We ran r2SCAN on the V-W-Mo-Mn compound VWMoMn in #131 (+1% axial strain in the [001] direction) and found that its mean atomic volume is 14 Å³/atom.

When the Ta-Co compound TaCo3 in #139 is calculated with PET-OMat-S (machine-learned potential), the mean atomic volume is 12 Å³/atom. Experiment gives TaCo3 (Pm-3m) a volume of 12.36 Å³/atom (diffraction).

When the potassium oxide KO in #194 is calculated with HSE06@PBE, the calculated band gap is 4.3 eV.

We ran MS-B86bl on Sr6CTeCl6 in #123 and found that its mean atomic volume is 33 Å³/atom.

When GaAl4P5 in I-4m2 is calculated with vdW-DF-C09 (remark: doubtful: it includes the strain energy of another functional's geometry), the ΔH_f is -0.6 eV/atom.

When LiBaSrO6At in #216 is calculated with PET-MAD-S 1.6 (machine-learned potential), the bulk modulus B_0 is 86 GPa.

We ran HSE06 on the scandium calcium tantalum oxide ScCa2TaO6 in #225 (using the ScPb2TaO6 cell parameters) and found that its calculated minimum direct band gap is 4.674 eV.

When cotunnite (PbCl2) is calculated with GLLB-SC, the directional harmonic mean hole mass ⟨1/m_h*⟩⁻¹ is 2.231 m_0.